Calculated properties

| Crystal | Space group | Case | Functional | Result | experiment |
|---|---|---|---|---|---|
| Li$_{12}$As$_{2}$BiP | Imm2 | -1.2% uniaxial strain along [010] | r2SCAN | lattice constant a 4.418 Å; lattice constant b 15.59 Å; lattice constant c 7.668 Å; density 2.975 g/cm³; mean distance to the nearest neighbour 2.535 Å; shortest distance from Bi to its first shell of neighbours 2.649 Å | - |
| C$_{11}$H$_{24}$Cl$_{6}$Ga$_{2}$Te$_{2}$ | P-1 | at 1 GPa | HSE06+D3 | lattice constant a 6.320 Å; lattice constant b 12.19 Å; lattice constant c 14.23 Å; density 2.326 g/cm³; mean distance to the nearest neighbour 1.348 Å; shortest distance from C to its first shell of neighbours 1.088 Å | C11H24Cl6Ga2Te2 (P-1): a = 6.435, b = 13.119, c = 14.261 Å (100 K, X-ray diffraction, on the paper's own axes) |
| Fe$_{2}$Co$_{2}$Pd$_{3}$ | R3m | +0.8% biaxial strain in the (0001) plane | PBEsol | lattice constant a 2.690 Å; lattice constant c 43.09 Å; density 10.13 g/cm³; mean distance to the nearest neighbour 2.476 Å; shortest distance from Pd to its first shell of neighbours 2.592 Å; longest distance from Pd to its first shell of neighbours 2.801 Å | - |
| PuRh3 | Pm-3m | +2.4% biaxial strain in the (111) plane | r2SCAN | lattice constant a 4.002 Å; density 14.34 g/cm³; mean distance to the nearest neighbour 2.785 Å; shortest distance from Pu to its first shell of neighbours 2.785 Å; longest distance from Pu to its first shell of neighbours 2.874 Å; strain normal to the (111) plane -2.387 % | unstrained PuRh3 (Pm-3m): a = 4.009 Å (diffraction) |
| Li$_{4}$Ba$_{2}$SrCaP$_{4}$ | C2/m | +0.75% uniaxial strain along [100] | HSE06 | lattice constant a 18.08 Å; lattice constant b 4.403 Å; lattice constant c 7.650 Å; density 3.343 g/cm³; mean distance to the nearest neighbour 2.751 Å; shortest distance from Li to its first shell of neighbours 2.510 Å | - |
| Nb$_{2}$Co$_{3}$Al$_{3}$ | P4mm | +2.25% uniaxial strain along [110] | r2SCAN | lattice constant a 3.853 Å; lattice constant c 7.427 Å; density 6.681 g/cm³; mean distance to the nearest neighbour 2.560 Å; shortest distance from Co to its first shell of neighbours 2.466 Å; mean transverse strain -0.550 % | - |
| Ba$_{2}$HfSTe$_{2}$Se | Immm | +0.8% biaxial strain in the (010) plane | HSE06 | lattice constant a 5.005 Å; lattice constant b 5.179 Å; lattice constant c 17.67 Å; density 5.941 g/cm³; mean distance to the nearest neighbour 2.902 Å; shortest distance from S to its first shell of neighbours 2.503 Å | - |
| Hf$_{2}$VS$_{6}$ | R-3 | - | rev-vdW-DF2 | lattice constant a 6.063 Å; lattice constant c 17.18 Å; density 5.466 g/cm³; mean distance to the nearest neighbour 2.436 Å; shortest distance from V to its first shell of neighbours 2.410 Å; longest distance from V to its first shell of neighbours 2.410 Å | - |